Simulation summary

chalcopyrite cadmium tin phosphide; r2SCAN; lattice constant a 5.929 Å; lattice constant c 11.600 Å [measured: a = 5.9 Å]
KGaSnSe4 in I222; r²SCAN+D3; energy of formation -0.8 eV per atom
pyrite-type osmium disulfide in Pa-3; RPBE; calculated band gap 0.0 eV [measured: optical gap = 2.0 eV (300 K, direct)]
orthorhombic AgRb2S4V in Fddd; r²SCAN+D4; lattice constant a 5.799 Å; lattice constant b 13.360 Å; lattice constant c 23.059 Å [measured: a = 5.82, b = 13.359, c = 23.184 Å (diffraction, on the paper's own axes)]
triclinic AgBiP2S6 in P-1; r²SCANh; calculated band gap 2.0 eV [measured: band gap = 1.7 eV (powder, 295 K, diffuse reflectance)]
CsDyCdSe3 in Cmcm; PBEsol; volume 31 Å³ per atom [measured: volume = 31.00 Å³/atom (153 K, diffraction)]
modified-fluorite ruthenium dioxide; LDA; spin moment of Ru 0.00 μB
Ruddlesden-Popper strontium orthotitanate in I4/mmm; vdW-DF3-opt2 (remark: without LO-TO splitting); top optical phonon 553 cm⁻¹ [measured: highest zone-centre phonon = 578 cm⁻¹ (powder, Raman)]
CaFe2O4-type strontium indate; PBE+D3; volume 13 Å³ per atom [measured: volume = 13.10 Å³/atom (diffraction)]
defect chalcopyrite mercury thiogallate in I-4; r2SCAN; calculated least direct gap 2.03 eV [measured: smallest direct gap = 2.84 eV]
monoclinic I6TeTl2 in P21/c, based on the r²SCAN-rVV10 crystal structure; TASK; calculated least direct gap 2.22 eV [measured: optical gap = 1.47 eV (optical)]
rhombohedral As2LiSn2 in R-3m; LAK; lattice constant a 4.077 Å; lattice constant c 27.154 Å